Computed values

We ran r²SCAN on Sn4Cu4K5Sb6 (space group No. 166) (spin polarisation off) and found that its volume is 30.6 Å³/atom.

When PaSbTe (space group No. 129) is calculated with r2SCAN+rVV10, the volume is 28.5 Å³/atom.

When MoMnCs2F6 (space group No. 13) is calculated with r2SCAN+U, the volume is 20.2 Å³/atom.

We ran r²SCAN on SnPdF8 (space group No. 2) (spin polarisation off) and found that its volume is 12.8 Å³/atom.

We ran r²SCAN on FeSr4Se5 (space group No. 129) and found that its volume is 29.6 Å³/atom.

We ran GGA-PBE on CaZnC2O6 (space group No. 148) and found that its volume is 11.1 Å³/atom.

We ran HSE on cubic thallium hexafluorosilicate (space group No. 225) and found that its volume is 17.9 Å³/atom.

We ran r²SCAN on Ni3Zr2Ge (space group No. 194) and found that its volume is 14.4 Å³/atom.

We ran r²SCAN on Pt3W (space group No. 139) and found that its volume is 15.2 Å³/atom.

When WSrBa2O6 (space group No. 12) is calculated with PBE0, the volume is 15.8 Å³/atom.

We ran r²SCAN on Fe2SiO4 (iron orthosilicate) (space group No. 160) and found that its volume is 9.8 Å³/atom. As measured, Fe2SiO4 (Pnma) has a volume of 10.96 Å³/atom (296 K, diffraction).

We ran r2SCAN+D4 on Pt2TeCl6 (space group No. 2) and found that its volume is 26.8 Å³/atom.

We ran r2SCAN+rVV10 on Be3CuNa2P3 (space group No. 44) and found that its volume is 14.6 Å³/atom.

We ran r2SCAN+rVV10 on ThGeO4 (space group I41/amd) and found that its volume is 14.3 Å³/atom. In the lab, ThGeO4 (I41/amd) shows a volume of 14.24 Å³/atom (diffraction).

When ThSnS3 (space group Pnma) is calculated with r2SCAN+rVV10, the volume is 28.7 Å³/atom.

We ran GGA-PBE on Al3BeB5 (space group No. 189) and found that its volume is 8.9 Å³/atom.